In experiments on unstrained GaAs (F-43m), the electron mass is 0.067 m_e (bulk). Calculations on cubic GaAs (+1% equibiaxial strain in (110)) with DFT-PBEsol (remark: doubtful: the gap is so narrow that the bands may be inverted) yield an average electron effective mass of 0.02 m_e. In experiments on CoSi (B20, P213) at ambient pressure, the melting point is 1460 °C. With DFT-r2SCAN, we obtain for B20 CoSi (4 GPa) a melting point of 2073 K. With PBE+D3, we obtain for tetragonal CsPbBr₂I [P4/mmm] (+1.6% (100) biaxial strain, out-of-plane dimension fixed) a calculated energy band gap of 1.44 eV. Measurements on AlSb (F-43m) find a volume of 28.86 Å³/atom (diffraction). Calculations on cubic AlSb [F4̄3m] with DFT (LDA) yield a V/N of 28.4 Å³ per atom. With PET-MAD-S 1.6 (machine-learned potential), we obtain for monoclinic Sc₈AlInN₁₀ [P2/m] a V/N of 11.1 Å³ per atom. In the lab, NiSi (Pnma) shows a volume of 12.15 Å³/atom (diffraction). Calculations on MnP-type NiSi [Pnma] with GFN1-xTB (tight binding) (remark: doubtful: it relaxed to a cell whose proportions differ from the given one's by over 8%) yield a V/N of 13.9 Å³ per atom. With PET-OMat-S (machine-learned potential), we obtain for monoclinic Pt₃NiSi₄ [Pm] a B0 of 170 GPa. Calculations on antifluorite Li₂S [Fm3̄m] with DFT-PBE yield a static dielectric constant κ of 7.8. With rev-vdW-DF2, we obtain for trigonal AuTlAsCl [P3m1] (3 GPa) (remark: doubtful) a ⟨vF⟩ of 3.004 10⁵ m/s. Calculations on orthorhombic ordered W₀.₂₅Mo₀.₇₅Te₂ [Imm2] (3 GPa) with rev-vdW-DF2 yield a V/N of 23.8 Å³ per atom. With PET-OMat-S+D3(BJ) (machine-learned potential), we obtain for triclinic In₂YAlN₄ [P1] an E_form of -0.76 eV atom⁻¹. Calculations on CdPtInPb [F-43m] with SCAN yield a density of states N(E) averaged over approximately EF ± 0.2 eV of 0.504 states/eV per atom and a ⟨vF⟩ of 9.721 10⁵ m/s. In experiments on PtAs2 (Pa-3), the volume is 17.70 Å³/atom (diffraction). Calculations on PtAs2 [P-3m1] with PBE+D3(BJ) yield a V/N of 18.1 Å³ per atom. With DFT-r2SCAN, we obtain for rhombohedral Ba₂CuB₂O₆ [R3̄m] (12 GPa) a magnetic moment of 0.09 μB/atom. With AM05+U, we obtain for orthorhombic Si₃TiO₈ [Cmmm] a hole conductivity effective mass (directional harmonic mean) of 1.623 m_e. Calculations on InAl3N4 [P3m1] (-1% biaxial strain in the (0001) plane) with DFT-PBEsol yield a lattice parameter along the a axis of 3.175 Å, a cell parameter along the c axis of 10.52 Å, a ρ_calc of 4.552 g/cm³, a nearest-neighbor distance averaged over all atoms of 1.910 Å, a d_min(In–first shell) of 2.062 Å and a d_max from In to its first coordination shell of 2.179 Å.